First-principles data

SevenNet-l3i5 (machine-learned potential) run on NbZrPb2O6 [P4/mmm], -1.5% [110] uniaxial strain finished: E(ε) − E(0) = 1.384 meV per atom, longitudinal stress in uniaxial tension (+) or compression (−) = -2.037 GPa
r2SCAN run on vacancy-ordered double perovskite cesium hexachlorostannate finished: effective mass of electrons = 0.60 m0
HSE06 run on c-hafnium oxide finished: calculated lowest direct bandgap = 5.392 eV; vs measured: HfO2 (monoclinic, P21/c): smallest direct gap 5.61 eV (powder, 300 K, diffuse reflectance)
r2SCAN run on Nb3HfCN3 [Amm2] finished: atomic volume = 11.2 Å3/atom
r2SCAN run on Al2NP [Pmn21] finished: atomic volume = 14.6 Å3/atom
LDA run on VNb [Cmmm] finished: density of states within about 0.2 eV of the Fermi energy = 1.598 states/eV per atom, Fermi velocity averaged over the Fermi surface = 4.024 10⁵ m/s
PBEsol run on SnHfSr2O6 [I4/m] (remark: doubtful) finished: hole effective mass (harmonic mean over directions) = 2.054 m0
PBE+D3(BJ) run on PtHfSe4 [P2/m], +1.5% axial strain along [001] at fixed cross-section finished: average nearest-neighbor distance = 2.578 Å, shortest Pt–neighbor distance in the first coordination shell = 2.546 Å, longest Pt bond length in the first coordination shell = 2.583 Å